Within PBE+D2, a sheet of 3R-MoS2 (space group R3m) (4 layers) is found to have a me* of 0.74 m_0. Within r2SCAN+D3(BJ)-ATM, HfTe₂ (space group No. 164) (biaxially strained by -2% in the (0001) plane) is found to have an average DOS within approximately ±0.4 eV of the Fermi level of 0.241 states/eV per atom. Within PBEsol, a neutral missing N atom in rock-salt HfN (space group No. 225) (N-rich limit, 32-atom supercell) (remark: doubtful) is found to have a formation enthalpy of 3.38 eV. Within PBE, the (110) surface of In2AgSn (space group P4/mmm) (4.7 Å film) is found to have an E_vac − EF of 4.21 eV. B substituting for Si in Ni2SiO4 (space group Fd-3m) (1 in 4) was studied in PBEsol, where its lattice parameter along the a axis equals 7.927 Å, its mean dopant-site bond length (CN = 4) equals 1.528 Å and its relative change in volume per atom equals -3.473 %. A Zn-on-Ga substitution (6-fold site) in inverse spinel MgGa₂O₄ (space group No. 74) (site fraction 1/8) was studied in PBEsol, where its total spin moment ms of the cell equals 0.999 μ_B and its largest atomic spin magnetic moment equals 0.140 μ_B. Within r2SCAN, the (101) surface plane of Hf₂N₂O (space group No. 139) (thickness t = 7.4 Å) is found to have an E_vac − E_CBM of 2.18 eV. In experiments on SrZn2P2 (P-3m1), the optical gap is 1.7 eV (an indirect gap, at an unstated temperature, from a diffuse-reflectance Tauc plot, on a powder). Within AM05, an Au-on-Zn substitution in SrZn₂P₂ (space group No. 164) (site fraction 1/12) is found to have a calculated largest gap near EF of 0.699 eV and a calculated HOMO-LUMO gap of 0.000 eV. In experiments on undoped MgO (Fm-3m), the band gap is 7.8 eV (direct). Within PBE+D3(BJ), a neutral Mg vacancy in wurtzite MgO (space group P63mc) (36-atom cell) is found to have a calculated largest gap near EF of 3.292 eV and a calculated HOMO-LUMO gap of 0.000 eV. The (001) surface plane of Li₉Al₄ (space group No. 12) (thickness t = 10.3 Å) was studied in PBEsol, where its average DOS within approximately ±0.2 eV of the Fermi level equals 0.307 states/eV per atom. ZnSiN2 (space group R-3m) was studied in revPBE+D3(BJ) (remark: doubtful: it includes the strain energy of another functional's geometry), where its formation energy per atom equals -0.68 eV atom⁻¹. A neutral Ti-on-Ba antisite in Ba2SnTiO6 (space group Fm-3m) (30-atom cell) was studied in PBE, where its total spin moment ms of the cell equals 1.911 μ_B and its largest atomic spin magnetic moment equals 0.936 μ_B. The (001) surface plane of ordered K₀.₈Na₀.₂Cl (space group No. 87) (thickness t = 6.1 Å) was studied in HSE06@PBE, where its calculated lowest direct band-gap energy E_dir equals 6.206 eV. Within rev-vdW-DF2, a sheet of W2Mo2S5Se3 (space group Cm) (1 layer) is found to have a cleavage energy Ecl of 0.37 J/m2. The (100) surface plane of ordered In₀.₈Al₀.₂P₀.₈Sb₀.₂ (space group No. 82) (thickness t = 18.7 Å) was studied in PBE0@PBE, where its E_vac − E_CBM equals 3.02 eV. As measured, SiO2 (phase not stated) has an electron affinity of 0.9 eV. The (0001) surface plane of low quartz (SiO₂) (thickness t = 5.5 Å) was studied in HSE06@PBE, where its E_vac − E_CBM equals 4.21 eV.